Computed values

Formula & Space group & System & Functional & Result & lab value \\
\hline
trigonal Na2PtC6N6 & No. 162 & ε_biax = +1.5% in the (0001) plane & r2SCANh & calculated smallest direct gap 6.885 eV & - \\
tetragonal calcium orthostannate & No. 139 & 16 GPa & DD-RSH-CAM & calculated smallest direct gap 7.358 eV & Ca2SnO4 (Pbam) at ambient pressure: band gap 5.05 eV \\
Ge6H18F2N2Pd & C2/m & - & mBEEF & calculated smallest direct gap 2.828 eV & - \\
Lu2Si2O7 & C2/m & - & DFT (LDA) & calculated smallest direct gap 4.515 eV & optical gap 7.15 eV (10 K, exciton peak in synchrotron VUV luminescence excitation) \\
orthorhombic Sc3InAl2N6 (scandium indium aluminum nitride) & No. 38 & - & DSH & calculated smallest direct gap 2.128 eV & - \\
tetragonal Rb2CaMgSb2 (rubidium calcium magnesium antimonide) & No. 115 & uniaxial strain ∥ [001]: +0.5% & hybrid DFT (HSE06) & calculated smallest direct gap 1.802 eV; E_strained − E_unstrained 0.062 meV/atom; uniaxial tensile stress (negative in compression) 0.113 GPa & - \\
monoclinic AgCNS & - & [100]–[010] shear strain: +6.75% & CAM-B3LYP & calculated smallest direct gap 6.824 eV & - \\
rhombohedral Tl3SO3F3 & No. 146 & - & DFT (PBEsol) & calculated smallest direct gap 1.923 eV & - \\
tetragonal ZnLuAlSe4 (zinc lutetium aluminum selenide) & No. 82 & 1 GPa & DFT (r2SCAN) & calculated smallest direct gap 2.531 eV & - \\
tetragonal lutetium niobate & No. 141 & - & DD-r2SCANH & calculated smallest direct gap 6.626 eV & - \\
monoclinic tantalum pentoxide & No. 12 & uniaxial strain ∥ [001]: +1.6% & DD-r2SCANH & calculated smallest direct gap 6.167 eV & unstrained Ta2O5 (Amm2): band gap 4.0 eV (powder, diffuse reflectance) \\
SrTlO6I & P312 & - & optB88-vdW & calculated smallest direct gap 1.010 eV & - \\
beta-indium monoselenide & No. 194 & 1 GPa & GW (G₀W₀@r2SCAN) & calculated smallest direct gap 1.438 eV & InSe (P63/mmc) at ambient pressure: band gap 1.28 eV \\
Mg2CdZnTe4 & Cm & - & hybrid DFT (HSE06) & calculated smallest direct gap 2.290 eV; harmonic mean of the directional hole effective masses 0.402 m₀ & - \\
Mg2HfGeO6 & R3 & +3.6% uniaxial strain along [0001], other dimensions held & MN12-L & calculated smallest direct gap 4.811 eV & - \\
monoclinic Ba2La2O5 (barium lanthanum oxide) & No. 14 & ε_biax = +0.75% in the (001) plane & GW (G₀W₀@PBEsol) & calculated smallest direct gap 5.499 eV & - \\
orthorhombic Ba2PbAsBi & No. 36 & - & hybrid DFT (HSE06) & calculated smallest direct gap 0.343 eV & - \\
tetragonal bismuth oxyselenide & No. 139 & uniaxial strain ∥ [100]: -2.4% & PBEsol+D3(BJ) & calculated smallest direct gap 1.292 eV & - \\
triclinic C10H6Se2 & No. 2 & 1.5 GPa & TPSSh & calculated smallest direct gap 2.887 eV & - \\
tetragonal Ba2OPo & No. 129 & - & DFT (r2SCAN) & calculated smallest direct gap 2.063 eV & - \\
tetragonal Ga5H9 (gallium hydride) & No. 107 & 2 GPa & evGW0@r2SCAN & calculated smallest direct gap 4.100 eV; median optical transition energy E_med 7.059 eV & - \\
cotunnite-type calcium hydride & - & - & DFT (r2SCAN) & calculated smallest direct gap 4.244 eV & - \\
rhombohedral BaAl2HfO6 (barium aluminum hafnium oxide) & No. 148 & - & hybrid DFT (HSE06) & calculated smallest direct gap 5.671 eV & - \\
triclinic Cs4AuI2Cl & No. 2 & - & SCAN+rVV10 & calculated smallest direct gap 3.807 eV & - \\
Cd4Hg2SeSTe4 & C222 & -0.5% biaxial strain in the (001) plane & hybrid DFT (HSE06) & calculated smallest direct gap 0.759 eV; E_strained − E_unstrained 0.281 meV/atom; direction-averaged in-plane stress σ_ip (positive for tension) -0.223 GPa & - \\
hexagonal BaLiBi intermetallic & No. 194 & [0001]–[1-100] shear strain: +5.4% & hybrid DFT (HSE06) & calculated smallest direct gap 1.101 eV; harmonic mean of the directional hole effective masses 0.179 m₀; E_strained − E_unstrained 6.865 meV/atom; shear stress 1.329 GPa & - \\
triclinic C8H5ClN4 & No. 2 & ε_biax = +1% in the (001) plane & HSE06+D3(BJ) & calculated smallest direct gap 3.999 eV & - \\
monoclinic Ba3Sr2PbO6 (barium strontium lead oxide) & No. 5 & - & DD-RSH-CAM & calculated smallest direct gap 4.622 eV & - \\
monoclinic C10H8I2N2Pt & No. 15 & 4 GPa & rVV10 & calculated smallest direct gap 1.283 eV & - \\
In2TiF6 & C2/m & - & RS-DDH & calculated smallest direct gap 2.820 eV; median optical transition energy E_med 6.580 eV & - \\
C2H4N4 & P21/c & at 1.5 GPa & DFT (LDA) & calculated smallest direct gap 4.710 eV & - \\
MgCd2ZnTe4 & Pmm2 & - & B3LYP & calculated smallest direct gap 2.283 eV & - \\